Calculated properties

1. rhombohedral Co3Fe3Si2 (R3m), -4.5% (0001) biaxial strain, out-of-plane dimension fixed: DFT (LDA) largest spin moment on one atom 2.728 μB
2. NaLaZr2O6 (P4/mmm): DFT-PBE formation energy -3.2 eV/atom
3. tetragonal As2TaNb3Ge4Sb2 (I4mm): SevenNet-l3i5 (machine-learned potential) elastic constant C44 70.61 GPa, Poisson's ratio (Hill average) 0.318, longitudinal speed of sound in a polycrystal 5.253 km/s, transverse speed of sound in a polycrystal 2.716 km/s, elastic Debye temperature 342.7 K
4. stannite Cu2CdSnS4 (I-42m): PBEsol+D3(BJ) (remark: doubtful: it includes the strain energy of another functional's geometry) formation energy -0.5 eV/atom
5. cubic K3Bi (Fm-3m): PET-OMat-S (machine-learned potential) volume 42 Å³/atom; vs experimental value: K3Bi (P63/mmc): volume 45.17 Å³/atom (diffraction)
6. Nb4TaN5 (R-3m): DFT-PBE volume 11 Å³/atom
7. monoclinic PtGe3Se2Te2 (C2/m): DFT-PBE density of states within about 0.2 eV of the Fermi level 0.433 states/eV per atom
8. ScAlO3 (R3c), +1.6% biaxial strain in the (0001) plane: DFT-HSE06 calculated smallest direct gap 6.826 eV
9. ZrMoN2 (R-3m): DFT-PBEsol density of states within about 0.2 eV of the Fermi level 0.548 states/eV per atom, mean Fermi velocity 4.804 10⁵ m/s
10. trigonal ordered ZnSe0.5Te0.5 (P3m1): PET-OMat-S (machine-learned potential) elastic Debye temperature 231.1 K
11. trigonal Nb4BPSe2 (P-3m1): SevenNet-l3i5 (machine-learned potential) (remark: doubtful: it relaxed to a cell whose proportions differ from the given one's by over 8%) shear modulus (Hill average) 40.41 GPa, Young's modulus (Hill average) 110.2 GPa, elastic constant C11 171.2 GPa, elastic constant C12 89.13 GPa, elastic constant C13 129.0 GPa, elastic constant C33 216.8 GPa
12. orthorhombic ordered W0.5Mo0.5O3 (Cmm2), +3% [001] uniaxial strain, lateral dimensions fixed: PET-OMAD-S (machine-learned potential) energy relative to the unstrained cell 5.519 meV/atom, uniaxial stress, positive in tension 3.771 GPa